{"formula": "B2 CsBr", "xc": "r2SCAN meta-GGA", "remark": "without LO-TO splitting", "highest phonon wavenumber at q = 0 (without LO–TO splitting) [1/cm]": 69, "lab value": "highest zone-centre phonon = 76.39 cm⁻¹ (measured phonon dispersion)"}
{"formula": "zircon-type ScPO₄", "xc": "HSEsol", "remark": "without LO-TO splitting", "highest phonon wavenumber at q = 0 (without LO–TO splitting) [1/cm]": 1116}
{"formula": "SrFe₂As₂", "sg": "I4/mmm, no. 139", "xc": "BEEF-vdW", "remark": "without LO-TO splitting", "highest phonon wavenumber at q = 0 (without LO–TO splitting) [1/cm]": 260, "lab value": "highest zone-centre phonon = 264 cm⁻¹ (tetragonal ThCr2Si2 type, 300 K, polarized Raman scattering)"}
{"formula": "hcp Zn", "sg": "P6₃/mmc, no. 194", "xc": "SCAN", "remark": "without LO-TO splitting", "highest phonon wavenumber at q = 0 (without LO–TO splitting) [1/cm]": 133, "lab value": "highest zone-centre phonon = 4.57 THz (hcp, 80 K, Γ3+ mode)"}
{"formula": "hcp Mg", "sg": "P6₃/mmc, no. 194", "xc": "BEEF-vdW", "remark": "without LO-TO splitting", "highest phonon wavenumber at q = 0 (without LO–TO splitting) [1/cm]": 234, "lab value": "highest zone-centre phonon = 7.23 THz (hcp, 290 K, Γ3+ mode, from force-constant fit to measured phonon data)"}
{"formula": "GaN", "xc": "HSEsol", "remark": "without LO-TO splitting", "highest phonon wavenumber at q = 0 (without LO–TO splitting) [1/cm]": 722, "lab value": "highest zone-centre phonon = 692 cm⁻¹ (300 K, inelastic x-ray scattering)"}
{"formula": "InAs", "xc": "rev-vdW-DF2", "remark": "without LO-TO splitting", "highest phonon wavenumber at q = 0 (without LO–TO splitting) [1/cm]": 203, "lab value": "highest zone-centre phonon = 217.3 cm⁻¹ (zinc blende, 300 K, Raman)"}
{"formula": "cubic PbF₂", "xc": "vdW-DF3-opt2", "remark": "without LO-TO splitting", "highest phonon wavenumber at q = 0 (without LO–TO splitting) [1/cm]": 248, "lab value": "highest zone-centre phonon = 257 cm⁻¹ (300 K, Raman scattering)"}
{"formula": "rock-salt CdO", "xc": "rev-vdW-DF2", "remark": "without LO-TO splitting", "highest phonon wavenumber at q = 0 (without LO–TO splitting) [1/cm]": 250, "lab value": "highest zone-centre phonon = 262 cm⁻¹ (rocksalt, infrared measurements)"}
{"formula": "KNb₃O₈", "sg": "Cmcm, no. 63", "xc": "vdW-DF3-opt2", "remark": "without LO-TO splitting", "highest phonon wavenumber at q = 0 (without LO–TO splitting) [1/cm]": 968}
{"formula": "B1 SrS", "xc": "r2SCAN+rVV10", "remark": "without LO-TO splitting", "highest phonon wavenumber at q = 0 (without LO–TO splitting) [1/cm]": 191, "lab value": "zone-centre TO phonon = 185 cm⁻¹"}
{"formula": "γ-CuBr", "sg": "F4̄3m, no. 216", "xc": "DFT-LDA", "remark": "without LO-TO splitting", "highest phonon wavenumber at q = 0 (without LO–TO splitting) [1/cm]": 159, "lab value": "highest zone-centre phonon = 135 cm⁻¹ (77 K, inelastic neutron scattering)"}
{"formula": "perovskite KCuF₃", "sg": "I4/mcm, no. 140", "xc": "revPBE+D3", "remark": "without LO-TO splitting", "highest phonon wavenumber at q = 0 (without LO–TO splitting) [1/cm]": 453}
{"formula": "wittichenite BiCu₃S₃", "xc": "optB86b-vdW", "remark": "without LO-TO splitting", "highest phonon wavenumber at q = 0 (without LO–TO splitting) [1/cm]": 345, "lab value": "BiCu3S3 (P212121): highest zone-centre phonon = 331 cm⁻¹ (film, Raman)"}
{"formula": "α-KHF₂", "sg": "I4/mcm, no. 140", "xc": "r2SCAN0", "remark": "without LO-TO splitting", "highest phonon wavenumber at q = 0 (without LO–TO splitting) [1/cm]": 1352, "lab value": "highest zone-centre phonon = 1450 cm⁻¹ (infrared absorption between 90 and 293 K)"}
{"formula": "pyrochlore Y₂Ti₂O₇", "xc": "r2SCAN meta-GGA", "remark": "without LO-TO splitting", "highest phonon wavenumber at q = 0 (without LO–TO splitting) [1/cm]": 785}
{"formula": "spinel ZnCr₂O₄", "xc": "B3LYP", "remark": "without LO-TO splitting", "highest phonon wavenumber at q = 0 (without LO–TO splitting) [1/cm]": 682, "lab value": "highest zone-centre phonon = 688 cm⁻¹ (cubic spinel, single crystal, 300 K, Raman scattering)"}
{"formula": "orthorhombic K₃SbS₄", "xc": "r2SCAN0", "remark": "without LO-TO splitting", "highest phonon wavenumber at q = 0 (without LO–TO splitting) [1/cm]": 397, "lab value": "highest zone-centre phonon = 390 cm⁻¹ (powder, Raman)"}
{"formula": "Cs₂SnI₆", "sg": "Fm3̄m, no. 225", "xc": "HSE06+D3", "remark": "without LO-TO splitting", "highest phonon wavenumber at q = 0 (without LO–TO splitting) [1/cm]": 171}
{"formula": "K2SO4", "sg": "Pnma", "xc": "PBE+D3", "remark": "without LO-TO splitting", "highest phonon wavenumber at q = 0 (without LO–TO splitting) [1/cm]": 1124, "lab value": "highest zone-centre phonon = 1146 cm⁻¹ (powder, Raman)"}
{"formula": "stibnite Sb₂S₃", "sg": "Pnma, no. 62", "xc": "revPBE", "remark": "it relaxed far from the starting structure; without LO-TO splitting", "highest phonon wavenumber at q = 0 (without LO–TO splitting) [1/cm]": 343}
{"formula": "orthorhombic GdFeO₃", "xc": "revPBE+D3", "remark": "without LO-TO splitting", "highest phonon wavenumber at q = 0 (without LO–TO splitting) [1/cm]": 564, "lab value": "highest zone-centre phonon = 640.5 cm⁻¹ (powder, 80 K, Raman)"}
{"formula": "tetragonal BiOI", "sg": "P4/nmm", "xc": "rev-vdW-DF2", "remark": "without LO-TO splitting", "highest phonon wavenumber at q = 0 (without LO–TO splitting) [1/cm]": 425}
{"formula": "diamond cubic Sn", "xc": "HSEsol", "remark": "without LO-TO splitting", "highest phonon wavenumber at q = 0 (without LO–TO splitting) [1/cm]": 199, "lab value": "Sn (diamond cubic (alpha-Sn), Fd-3m): highest zone-centre phonon = 198 cm⁻¹ (film, 300 K, Raman spectroscopy)"}
{"formula": "B1 YbTe", "xc": "vdW-DF3-opt2", "remark": "without LO-TO splitting", "highest phonon wavenumber at q = 0 (without LO–TO splitting) [1/cm]": 121, "lab value": "zone-centre TO phonon = 98 cm⁻¹ (IR)"}
{"formula": "AlB2-type MgB₂", "xc": "AM05", "remark": "without LO-TO splitting", "highest phonon wavenumber at q = 0 (without LO–TO splitting) [1/cm]": 694}
{"formula": "KTaO3", "sg": "Pm-3m", "xc": "BEEF-vdW", "remark": "without LO-TO splitting", "highest phonon wavenumber at q = 0 (without LO–TO splitting) [1/cm]": 496, "lab value": "highest zone-centre phonon = 838 cm⁻¹ (cubic perovskite, 232 K, infrared reflectance)"}
{"formula": "B1 CaS", "xc": "r2SCAN meta-GGA", "remark": "without LO-TO splitting", "highest phonon wavenumber at q = 0 (without LO–TO splitting) [1/cm]": 228, "lab value": "highest zone-centre phonon = 229 cm⁻¹ (single crystal, infrared reflection)"}
{"formula": "rhombohedral Bi2Te3", "sg": "R-3m", "xc": "PBE0", "remark": "without LO-TO splitting", "highest phonon wavenumber at q = 0 (without LO–TO splitting) [1/cm]": 150, "lab value": "highest zone-centre phonon = 138.7 cm⁻¹ (rhombohedral tetradymite-type, single crystal, 15 K, polarized Raman)"}
{"formula": "α-MoO3", "sg": "Pnma", "xc": "revTPSS", "remark": "it relaxed far from the starting structure; without LO-TO splitting", "highest phonon wavenumber at q = 0 (without LO–TO splitting) [1/cm]": 1029, "lab value": "highest zone-centre phonon = 994 cm⁻¹ (orthorhombic alpha, powder, micro-Raman)"}
{"formula": "diamond-cubic Ge", "sg": "Fd-3m", "xc": "OFR2", "remark": "without LO-TO splitting", "highest phonon wavenumber at q = 0 (without LO–TO splitting) [1/cm]": 295, "lab value": "highest zone-centre phonon = 300.7 cm⁻¹ (diamond, single crystal, 298 K, Raman scattering)"}
{"formula": "MgAl₂O₄ spinel", "xc": "B3LYP", "remark": "without LO-TO splitting", "highest phonon wavenumber at q = 0 (without LO–TO splitting) [1/cm]": 766, "lab value": "highest zone-centre phonon = 768 cm⁻¹ (cubic spinel, single crystal, confocal Raman)"}